Simulation summary

Measurements on Re (P63/mmc) find a volume of 14.71 Å³/atom (diffraction). Calculations on hcp Re (space group P6₃/mmc, hexagonal) with r²SCAN yield a V/N of 14.7 A^3/atom.

Calculations on TiNiCu₂Al₈ intermetallic (space group P422, tetragonal) with GGA-PBEsol yield an a of 6.053 Å, a unit cell dimension c of 4.944 Å, a density of 4.120 g/cc, an average nearest-neighbor distance of 2.509 Å, a minimum distance from Cu to its nearest neighbors of 2.472 Å and a longest Cu–X distance (X = first-shell neighbor) of 2.614 Å.

Calculations on the lead nickel tungsten oxide Pb₂NiWO₆ (space group Fm3̄m, cubic) (under uniaxial strain of +2% in the [001] direction, other dimensions fixed) with r²SCAN yield a largest local magnetic moment (spin contribution) of 1.705 μ_B, an E(ε) − E(0) of 3.168 meV/atom and a uniaxial stress (tension positive) of 4.308 GPa.

When AlN (F-43m) is measured, the highest zone-centre phonon is 646 cm⁻¹ (film, infrared spectroscopic ellipsometry). Calculations on layered hexagonal AlN with GGA-PBE (remark: without LO-TO splitting) yield a highest optical phonon frequency at Γ of 675 cm⁻¹.

Calculations on MgCdSn2O6 (space group R3) (+3% uniaxial strain along [0001]) with r²SCAN yield a V/N of 12.3 A^3/atom.

Calculations on VRu₅Co₄ intermetallic (space group P4/mmm, tetragonal) (constrained to the VFe₅Co₄ lattice) with GGA-PBEsol yield a net spin moment of 0.60 μB/atom.

With LDA, we obtain for MgO (space group Fm-3m) (-2.4% uniaxial strain along [111], other dimensions held) an E(ε) − E(0) of 6.643 meV/atom and a uniaxial stress (tension positive) of -9.443 GPa.

Calculations on the magnesium tin nitride MgSnN₂ (space group R3m, rhombohedral) (at a pressure of 2.5 GPa) with PET-OMAD-S (machine-learned potential) (remark: without LO-TO splitting) yield a highest optical phonon frequency at Γ of 673 cm⁻¹.

Calculations on In₃Al₂P₂Sb₃ (space group Imm2, orthorhombic) with LDA yield a calculated E_gap of 0.29 eV.

As measured, MnTe (P63/mmc) has a = 4.144, c = 6.703 Å (B8) and a density of 6 g/cm³ (hexagonal, 298 K). With GGA-PBEsol, we obtain for the manganese telluride MnTe (space group P6₃/mmc, hexagonal) an a of 3.989 Å, a unit cell dimension c of 6.239 Å, a density of 7.052 g/cc, an average nearest-neighbor distance of 2.781 Å, a minimum distance from Mn to its nearest neighbors of 2.781 Å and a longest Mn–X distance (X = first-shell neighbor) of 3.119 Å.

Calculations on the cesium potassium iron arsenide CsKFe₄As₄ (space group Cmmm, orthorhombic) with MACE-MPA-0 (machine-learned potential) (remark: without LO-TO splitting) yield a highest optical phonon frequency at Γ of 242 cm⁻¹.

With r²SCAN, we obtain for the titanium rhenium germanide TiReGe (space group P6̄2m, hexagonal) a density of states within about 0.2 eV of the Fermi energy of 0.215 states/eV per atom.

With LDA, we obtain for MnCuZn₂ intermetallic (space group P4/mmm, tetragonal) a net spin moment of 0.56 μB/atom.

Calculations on LaYH6O6 (space group P-6) (+1.2% biaxial strain in the (0001) plane) with r²SCAN yield a m_h* (harmonic average over directions) of 1.089 m0, an E(ε) − E(0) of 0.602 meV/atom and an average of the two in-plane principal stresses (tension taken as positive) of 1.288 GPa.

Calculations on the magnesium mercury zinc telluride MgHg₃ZnTe₅ (space group Imm2, orthorhombic) (biaxially strained by +1.5% in the (100) plane, cell otherwise fixed) with GGA-PBEsol yield an E(ε) − E(0) of 4.091 meV/atom and an average of the two in-plane principal stresses (tension taken as positive) of 1.313 GPa.

Calculations on Cs₂CuAsBr₆ (space group P4/mmm, tetragonal) (at a pressure of 6 GPa) with GGA-PBEsol yield a ΔV/V of -12.82 %.